Computed values

Bi₂TeI (space group R3̄m, No. 166) / PBE+D3(BJ) / lattice constant a: 4.394 Å / cell length c: 52.55 Å / ρ: 7.626 g/cc / mean nearest-neighbour distance: 3.107 Å / minimum first-shell coordination distance d_min of Bi: 3.042 Å / distance from bismuth to the furthest atom in its first coordination sphere: 3.278 Å [experiment: a = 4.38 Å (XRD)]
K₂SeBr₆ (space group Fm3̄m, No. 225), ε_[110] = -1%, uniaxial / r2SCAN / computed minimum direct band gap: 2.199 eV
SnSSe (space group R3m) / PBEsol / computed minimum direct band gap: 0.563 eV
RuCoSr₃O₆ (space group C2/c, No. 15) / r2SCAN / maximum local spin moment: 2.680 Bohr magnetons
MnBiS₃ (space group C2/m, No. 12) / optB88-vdW / E_form: -0.65 eV per atom
InSrGe (space group Pnma, No. 62), ε_[100] = +2%, uniaxial / PBEsol / lattice constant a: 7.659 Å / unit-cell parameter b: 4.445 Å / cell length c: 9.337 Å / ρ: 5.747 g/cc / mean nearest-neighbour distance: 2.954 Å / minimum first-shell coordination distance d_min of Sr: 3.248 Å
bct Sn (space group I4/mmm) / GFN1-xTB (tight binding) / cell volume per atom: 19.8 Å3/atom [experiment: volume = 29.51 Å³/atom (diffraction)]
TiHfO₄ (space group Pmn2₁, No. 31), biaxial ε∥ = +1.5%, (001) plane / PBE / computed minimum direct band gap: 3.405 eV
Al₂Fe₂MnO₇ (space group Cc, No. 9) / PBE+U / lattice constant a: 13.45 Å / unit-cell parameter b: 9.482 Å / cell length c: 5.324 Å / interaxial angle β in the conventional cell: 111.2 deg
InBiBr₆, nanosheet, under an in-plane biaxial strain of +2.4% / HSE06 / ionization potential: 7.85 eV
KGaGeO4 (space group P63) / MACE-MPA-0+D3(BJ) (machine-learned potential) / softest optical mode frequency at q = 0 (negative if unstable): -72.87 cm-1
Cu₅Ag₂Co (space group P3m1, No. 156) / PET-OMat-S (machine-learned potential) / stiffness matrix element C44: 34.39 GPa